GaBNSb (R3m); optB88-vdW; volume per atom 14.9 Å³/atom
Ta2WCN2 (Pm), -2.4% biaxial strain in the (010) plane; PET-MAD-S 1.6 (machine-learned potential); volume per atom 11.0 Å³/atom
Nb3VSe6 (P6322); PET-OMat-S (machine-learned potential); volume per atom 20.4 Å³/atom
Pd3Bi2AlCl2 (I-4m2); PBE+D3(BJ); volume per atom 21.8 Å³/atom
B6PSb5 (P3m1); PET-OMat-S (machine-learned potential); volume per atom 17.2 Å³/atom
chalcopyrite silver gallium disulfide (I-42d), started as Cc; DFT (PBEsol); volume per atom 20.9 Å³/atom; vs lab value: volume 21.15 Å³/atom (diffraction)
Ti2HfMoC4 (P2/m); DFT (PBE); volume per atom 10.8 Å³/atom
GaAlAs2 (P-3m1); MACE-MPA-0 (machine-learned potential); volume per atom 19.1 Å³/atom
CSi2O6 (C222), at 12 GPa; DFT (PBE); volume per atom 11.0 Å³/atom
NbW2 (I4/mmm), -1.6% biaxial strain in the (001) plane; PET-MAD-S 1.6 (machine-learned potential); volume per atom 16.3 Å³/atom
GaBAsSb (Immm); DFT (PBEsol); volume per atom 18.1 Å³/atom
ordered Hf0.25Zr0.25Ti0.5N (Pmmm), +2.4% biaxial strain in the (100) plane; DFT (PBEsol); volume per atom 10.9 Å³/atom
RbFe2S3 (Cmcm), +0.8% uniaxial strain along [100]; DFT (PBE); volume per atom 23.0 Å³/atom; vs lab value: unstrained RbFe2S3 (Cmcm): volume 23.52 Å³/atom (diffraction)
RuCu (Pm-3m); PET-OMat-S (machine-learned potential); volume per atom 12.9 Å³/atom
InScF6 (P-3m1); PET-MAD-S 1.6 (machine-learned potential); volume per atom 12.4 Å³/atom
LiRuN (P6_3mc), +1.6% biaxial strain in the (0001) plane; DFT (PBE); volume per atom 13.0 Å³/atom
ThIr2Si2 (P4/nmm), +1.5% biaxial strain in the (001) plane; SevenNet-0 (machine-learned potential); volume per atom 17.8 Å³/atom
ordered KCl0.5Br0.5 (P4/mmm); MACE-MPA-0 (machine-learned potential); volume per atom 30.4 Å³/atom
LaYO3 (R3c); DFT (PBEsol); volume per atom 15.4 Å³/atom
PbC3 (P-4m2); DFT (PBE); volume per atom 12.3 Å³/atom
KV4Co3O12 (R-3); PBE+U; volume per atom 10.4 Å³/atom
K2AgInF6 (Fm-3m); DFT (PBEsol); volume per atom 17.3 Å³/atom
ordered In0.5Al0.5N (P3m1); DFT-LDA; volume per atom 12.6 Å³/atom
ordered Y2Mg0.5Zn0.5Se4 (F-43m), at 0.5 GPa; DFT (PBE); volume per atom 27.7 Å³/atom
TaZrSi2 (R-3m), +2% biaxial strain in the (0001) plane; PW91; volume per atom 18.5 Å³/atom
alpha-cristobalite germanium(IV) oxide (P4_12_12), -2.4% biaxial strain in the (001) plane; PET-MAD-S 1.6 (machine-learned potential); volume per atom 14.2 Å³/atom; vs lab value: unstrained GeO2 (P42/mnm): volume 9.21 Å³/atom (diffraction)
AuAg3In (R3m); r2SCAN meta-GGA; volume per atom 18.6 Å³/atom
ZrTa2 (Fd-3m); DFT (PBEsol); volume per atom 19.7 Å³/atom
NaAgH2O2 (Pm); DFT (PBE); volume per atom 11.5 Å³/atom
BaSr2Ge3O9 (P4/mmm), +3% biaxial strain in the (110) plane; r2SCAN meta-GGA; volume per atom 11.9 Å³/atom
Ti2Ta (P3m1); DFT (PBEsol); volume per atom 16.9 Å³/atom
half-Heusler ScNiSb (F-43m); AM05; volume per atom 18.2 Å³/atom